Calculated properties

formula	symmetry	case	theory	remark	result	experimental value
La3Si2C2	I4/mmm	-	GGA-PBEsol	without LO-TO splitting	maximum zone-center phonon frequency (no LO-TO splitting) 746 cm⁻¹	-
Cd4Zn4Se7Te	Pmm2	-	Stillinger-Weber (force field)	-	mean atomic volume 25.8 Å^3/atom	-
Ca$_2$InAgTe$_4$	P2/m	-	r2SCAN meta-GGA	-	computed E$_{gap}$ 0.00 eV	-
ScP	P6$_3$/mmc	-	r2SCAN meta-GGA	-	computed E$_{gap}$ 0.00 eV	ScP (Fm-3m): band gap 1.1 eV
TlLuTe$_2$	P6$_3$/mmc	-	r2SCAN meta-GGA	-	m$_h$* (harmonic average over directions) 0.231 m0; VRH shear modulus G 20.19 GPa; Hill Young's modulus E$_H$ 50.69 GPa; C$_{11}$ 59.80 GPa; C$_{12}$ 20.59 GPa	-
BeO$_2$	Pa-3	-	GGA-PBEsol	-	E$_f$ -1.53 eV atom⁻¹	-
C$_{14}$H$_8$Se$_2$	P2$_1$/c	under biaxial strain of +2% in the (100) plane	r2SCAN+D3(BJ)	-	mean atomic volume 11.9 Å^3/atom	unstrained C14H8Se2 (P21/c): volume 12.07 Å³/atom (298 K, diffraction)
C$_{16}$H$_{11}$ClO	P1	-	rVV10	doubtful	m$_e$* 6.23 m0	-
NbPt	P2/m	+2.25% shear deformation between [001] and [010]	r2SCAN meta-GGA	-	⟨d$_{NN}$⟩ 2.785 Å; minimum first-shell distance around Nb 2.781 Å; longest Nb bond length in the first coordination shell 2.996 Å	-
Pb3Cd2Se2Te3	R3m	-	TASK	-	computed lowest direct band-gap energy E$_{dir}$ 1.644 eV	-
TaW$_2$Pt	Fm-3m	-	DFT-LDA	-	average DOS within approximately ±0.2 eV of the Fermi level 1.256 states/eV per atom; average Fermi velocity 2.560 10⁵ m/s	-
SrGa$_2$O$_4$	Pnma	fixed CaGa$_2$O$_4$ cell	GW (G₀W₀@PBE)	-	computed lowest direct band-gap energy E$_{dir}$ 5.223 eV	-
BeZnSe$_2$	Cm	+1.6% uniaxial strain parallel to [010]	GGA-PBEsol	-	mean atomic volume 19.7 Å^3/atom	-
87R-SiC	-	+1.5% strain along [1-100], no Poisson relaxation	DFT-LDA	-	computed lowest direct band-gap energy E$_{dir}$ 3.086 eV	unstrained SiC (cubic, F-43m): smallest direct gap 6.0 eV (300 K)
V$_3$Co$_2$Pt	P4/mmm	-	MS-PBEl	-	average DOS within approximately ±0.2 eV of the Fermi level 1.045 states/eV per atom	-
Sr$_4$In$_2$Au$_6$Sn$_3$Ge$_5$	Fmm2	-	PET-MAD-S 1.6 (machine-learned potential)	-	E$_f$ -0.51 eV atom⁻¹	-
Ga$_2$Al$_2$B$_3$P$_7$	R3m	-	DFT-LDA	doubtful: it includes the strain energy of another functional's geometry	E$_f$ -0.24 eV atom⁻¹	-
Hf$_3$Co$_2$Ru$_2$Si$_5$	Pmm2	fixed Hf$_3$Co$_2$Ni$_2$Si$_5$ cell	r2SCAN meta-GGA	-	average DOS within approximately ±0.4 eV of the Fermi level 0.412 states/eV per atom	-
HfZrTiN$_2$	Cm	-	r2SCAN meta-GGA	-	E$_f$ -1.68 eV atom⁻¹	-
cubic perovskite TlMnF$_3$	-	-2% uniaxial strain parallel to [001]	PBEsol+DMFT	-	maximum long-time d-shell magnetic moment in the paramagnetic phase 4.901 Bohr magnetons; maximum equal-time d-shell moment 4.911 Bohr magnetons	-
AgMnAuAsTe$_4$	I-4	-	AM05	doubtful: it includes the strain energy of another functional's geometry	E$_f$ 0.06 eV atom⁻¹	-
CaCu$_2$O$_2$	I4$_1$/amd	-	r2SCAN meta-GGA	-	mean atomic volume 13.1 Å^3/atom	-
NbGeC$_2$	P3m1	under biaxial strain of +2% in the (0001) plane	revTPSS	-	average DOS within approximately ±0.4 eV of the Fermi level 0.317 states/eV per atom	-
Y$_4$FeRuCo$_2$	Pm	under biaxial strain of -0.75% in the (010) plane	GGA-PBEsol	-	mean atomic volume 20.0 Å^3/atom	-
Ga$_4$SiC$_4$	P6$_3$mc	-	r2SCAN meta-GGA	-	compression modulus 157 GPa	-
In$_4$GaP$_4$As	I-4m2	-	r2SCAN meta-GGA	-	mean atomic volume 25.1 Å^3/atom	-
CuSnO$_2$	C2/m	-	GW (G₀W₀@r2SCAN)	-	computed E$_{gap}$ 2.34 eV	-
Ta$_8$Pt	I4/mmm	-	r2SCAN meta-GGA	-	unit-cell edge length a 9.682 Å; unit cell dimension c 3.392 Å; volumetric mass density 17.16 g/cm^3; ⟨d$_{NN}$⟩ 2.838 Å	-
MnAgIn$_2$Te$_4$	I-42m	-	DFT-LDA	-	magnetic moment 0.51 Bohr magnetons per atom	-
Pt$_7$Ni$_2$	P-31m	FM	GGA-PBEsol	-	magnetic moment 0.35 Bohr magnetons per atom	-
CaMo$_2$O$_5$	Pmmn	-	GGA-PBEsol	-	E$_f$ -2.08 eV atom⁻¹	-
AsInPbCl$_6$	P312	fixed ScInPbCl$_6$ cell	HSE06 hybrid DFT	-	computed E$_{gap}$ 2.94 eV	-